Simulation summary

* Sc2InYN4 (scandium indium yttrium nitride) [C2/m]: PET-OMAD-S+D3(BJ) (machine-learned potential) heat of formation -1.57 eV/atom
* Y4Ga2N (yttrium gallium nitride) [I4/mmm]: rVV10 (remark: doubtful: it includes the strain energy of another functional's geometry) heat of formation -0.82 eV/atom
* SnInSeS [R3m]: GGA-PBEsol heat of formation -0.36 eV/atom
* IrCuZnGa intermetallic [I-4m2]: GGA-PBEsol heat of formation -0.24 eV/atom
* ordered MgIn0.75Ga0.25 [P4/mmm]: r²SCAN heat of formation -0.13 eV/atom
* YHf2NbO8 (yttrium hafnium niobium oxide) [I-4]: MACE-MPA-0 (machine-learned potential) heat of formation -3.43 eV/atom
* Co4Ni3Pt3Cu2 intermetallic [I4/mmm]: PET-OMat-S (machine-learned potential) heat of formation -0.08 eV/atom
* Ca2Sn3PbTe6 (calcium tin lead telluride) [C2]: vdW-DF3-opt1 (remark: doubtful: it includes the strain energy of another functional's geometry) heat of formation -0.79 eV/atom
* Sr3BN3 [P4/mmm]: GGA-PBEsol heat of formation -1.00 eV/atom
* Fr2CsH3 (francium cesium hydride) [I4/mmm]: r2SCAN+D3(BJ)-ATM heat of formation -0.25 eV/atom
* Ag2InGaO4 (silver indium gallium oxide) [P-3m1]: LAK (remark: doubtful: it includes the strain energy of another functional's geometry) heat of formation -1.43 eV/atom
* Zr2AgAl2 intermetallic [P4/mbm]: AM05 (remark: doubtful: it includes the strain energy of another functional's geometry) heat of formation -0.39 eV/atom
* Zr2Zn2AlIn3 intermetallic [Fmmm]: r2SCAN+SOC (remark: doubtful: it includes the strain energy of another functional's geometry) heat of formation -0.37 eV/atom
* Ti2CoAl3 intermetallic [R-3m]: LDA (remark: doubtful: it includes the strain energy of another functional's geometry) heat of formation -0.44 eV/atom
* RbCaIrH6 (rubidium calcium iridium hydride) [F-43m]: MACE-MPA-0 (machine-learned potential) heat of formation -0.50 eV/atom
* Sn2Bi2STe4 [P-3m1]: r2SCAN-L (remark: doubtful: it includes the strain energy of another functional's geometry) heat of formation -0.30 eV/atom
* In2SeBr4 [I4/mmm]: HSE heat of formation -0.48 eV/atom
* WPt3 intermetallic [Pm-3m]: r²SCAN heat of formation -0.01 eV/atom
* Mg3Zn3Te5Se [Cm]: r2SCAN+rVV10 heat of formation -0.70 eV/atom
* Cu2CdSnTe2S2 [Fmm2]: WC (remark: doubtful: it includes the strain energy of another functional's geometry) heat of formation -0.26 eV/atom
* Cs2PoCl6 [Fm-3m]: r2SCAN+rVV10 (remark: doubtful: it includes the strain energy of another functional's geometry) heat of formation -1.68 eV/atom
* Ba3Sc4O9 (barium scandium oxide) [R-3]: r2SCAN+rVV10 heat of formation -3.60 eV/atom
* HgSiF6 [R-3]: SevenNet-0 (machine-learned potential) heat of formation -2.46 eV/atom
* YNiGe2 (yttrium nickel germanide) [Amm2]: LAK (remark: doubtful: it includes the strain energy of another functional's geometry) heat of formation -0.30 eV/atom
* ordered Ga0.5Al0.5Bi [R3m]: vdW-DF heat of formation -0.05 eV/atom
* TaRu2 intermetallic [P6_3/mmc]: HSE heat of formation -0.31 eV/atom
* SrTl2Sb2 (strontium thallium antimonide) [R-3m]: r²SCAN heat of formation -0.43 eV/atom
* LaAgO2 (lanthanum silver oxide) [P6_3/mmc]: r2SCAN+D3(BJ)-ATM heat of formation -2.37 eV/atom
* Ti2GaN (titanium gallium nitride) [R-3m]: GGA-PBEsol heat of formation -1.30 eV/atom
* MgCuP (magnesium copper phosphide) [P-62m]: TM (remark: doubtful: it includes the strain energy of another functional's geometry) heat of formation -0.44 eV/atom
* TiS (titanium sulfide) [P-6m2]: MACE-MPA-0 (machine-learned potential) heat of formation -1.44 eV/atom; vs measured: TiS (P63/mmc): formation enthalpy -269.8 kJ/mol, or -1.398 eV/atom (thermochemical tables of Kubaschewski et al.)
* ordered Hf0.5Ti0.5N [P-3m1]: OFR2 (remark: doubtful: it includes the strain energy of another functional's geometry) heat of formation -1.88 eV/atom